[DD-RSH-CAM] orthorhombic BeSiN2, -0.8% (001) biaxial strain: calculated smallest direct gap = 7.780 eV
[r²SCANh] Mg2CdZnO4 (R-3m, no. 166), at 15 GPa: calculated smallest direct gap = 3.646 eV
[HSEsol] La6MoO12 (R-3, no. 148), at 8 GPa: calculated smallest direct gap = 3.664 eV
[PBEsol] ScInS2 (P63/mmc, no. 194), -4.5% (0001) biaxial strain (remark: doubtful): calculated smallest direct gap = 1.434 eV
[r²SCAN] Sc2GaN3 (C2/c, no. 15): calculated smallest direct gap = 1.897 eV
[PBEsol] zinc-blende BeS, +1% (110) biaxial strain: calculated smallest direct gap = 5.396 eV
[GW (G0W0@r²SCAN)] Be2Cd2ZnHgS6 (Cm): calculated smallest direct gap = 2.507 eV
[HSE06] Zn3HfTi2N6 (C2/m, no. 12): calculated smallest direct gap = 2.187 eV
[M06-SX] RbSrCO3F (P-6m2, no. 187), +1% (10-10) biaxial strain: calculated smallest direct gap = 6.138 eV
[mTASK] As4S5 (P21/m), at 4 GPa: calculated smallest direct gap = 2.587 eV
[evGW0@r²SCAN] ScNbO4 (C2/m, no. 12): calculated smallest direct gap = 5.949 eV [observed: ScNbO4 (monoclinic wolframite-type, P2/c): band gap 4.8 eV (powder, UV-vis diffuse reflectance)]
[PBEsol+D4] zinc-blende AlAs (F-43m): calculated smallest direct gap = 2.040 eV [observed: smallest direct gap 3.1 eV]